DFT results

- Pb2RbCl5 (space group No. 14): HSE06, corrected for spin-orbit coupling calculated minimum direct band gap 4.12 eV [experimental value: band gap 4.83 eV (monoclinic)]
- AlPd2 (space group No. 62): PET-MAD (a learned potential that was trained on r²SCAN), at its own relaxed structure and not DFT's mean atomic volume 14.3 Å3/atom
- InRbS2 (space group No. 15): revPBE mean atomic volume 32.9 Å3/atom [experimental value: volume 29.33 Å³/atom (diffraction)]
- Bi3TeO9B (space group No. 173): AM05 mean atomic volume 14.1 Å3/atom [experimental value: volume 13.97 Å³/atom (293 K, diffraction)]
- B2 AgSc (space group No. 221): revPBE+D3 mean atomic volume 19.0 Å3/atom [experimental value: volume 19.86 Å³/atom (diffraction)]
- Cs3Bi2I6Cl3 (space group P-3m1): PBE+D3 enthalpy of formation -1.19 eV atom⁻¹
- antifluorite rubidium(I) oxide: vdW-DF2 lattice parameter a 6.948 angstrom [experimental value: a = 6.74 Å (fluorite, X-ray diffraction)]
- α-ThSi2-type lanthanum disilicide (space group No. 141): PBE0 enthalpy of formation -0.71 eV atom⁻¹ [experimental value: formation enthalpy -44.4 kcal/mol (298 K)]
- Ga2BaGe2O8 (space group No. 14): revPBE+D3 static dielectric constant 7.8 [experimental value: static permittivity 7 (P21/a, ceramic, at ~13 GHz, 98% dense)]
- L12-ordered Pt3Cr: revPBE+D3 enthalpy of formation -0.24 eV atom⁻¹
- trigonal dilithium hexafluorozirconate: optB86b-vdW lattice parameter a 4.987 angstrom, cell length c 4.662 angstrom [experimental value: a = 4.98, c = 4.66 Å]
- AlB2-type manganese diboride (space group No. 191): PBE+D3 (remark: in its own antiferromagnetic order) net magnetization 0.00 μ_B/atom [experimental value: saturation moment per atom 0.0633 μB (AlB2 type)]
- inverse spinel magnesium thioindate (space group No. 74), structure from r2SCAN relaxation: HISS calculated band gap 2.47 eV
- Dy4GaSbS9 (space group Aea2): vdW-DF2 mean atomic volume 24.0 Å3/atom [experimental value: volume 21.73 Å³/atom (293 K, diffraction)]
- CsCl-type IrLu: r²SCAN0 net magnetization 0.04 μ_B/atom
- rock-salt YbSe (space group Fm-3m): r²SCAN+rVV10, corrected for spin-orbit coupling enthalpy of formation -2.27 eV atom⁻¹ [experimental value: formation enthalpy -443.9 kJ/mol (298 K, mean of second and third law, EuSe thermal functions used, Knudsen weight loss)]
- Ag2KPS4 (space group No. 121): revTPSS enthalpy of formation -0.43 eV atom⁻¹
- Mg3Al2Si3O12 (space group Ia-3d): vdW-DF2 bulk modulus 148 GPa [experimental value: bulk modulus 173 GPa (pyrope garnet, adiabatic)]
- hexagonal GaPtMn (space group No. 194): HSEsol mean atomic volume 15.0 Å3/atom [experimental value: volume 15.08 Å³/atom (diffraction)]
- B2 NiAl (space group Pm-3m): r²SCAN+D4 enthalpy of formation -0.69 eV atom⁻¹ [experimental value: formation enthalpy -120 kJ/mol (B2)]
- Ga2Ru (space group No. 70): DFT (LDA) mean atomic volume 13.5 Å3/atom
- AuLaSb2 (space group No. 129): r²SCAN0 enthalpy of formation -0.98 eV atom⁻¹
- Gd3Ga5O12 (GGG) (space group No. 230): r²SCAN0 Gd spin magnetic moment m_s 6.92 μB
- rock-salt SrO (space group Fm-3m): PET-OMat (a learned potential that was trained on PBE), at its own relaxed structure and not DFT's mean atomic volume 17.6 Å3/atom [experimental value: volume 17.19 Å³/atom (298 K, diffraction)]